When Mg2O4Si in P-3m1, trigonal is calculated with DD-PBE0, the computed largest energy gap near the Fermi level is 8.656 eV and the computed gap between the highest occupied and lowest unoccupied levels is 8.656 eV. Experiment gives Mg2O4Si (Pnma) an optical gap of 8.4 eV (optical absorption and reflectivity).
We ran HSE06 on a neutral H interstitial defect (H_i) in O6P2Pb in P2_1/c, monoclinic (supercell of 72 atoms) and found that its computed largest energy gap near the Fermi level is 4.683 eV, its computed gap between the highest occupied and lowest unoccupied levels is 1.046 eV, its total magnetization of the cell is 1 μ_B and its maximum site-projected spin moment is 0.241 μ_B.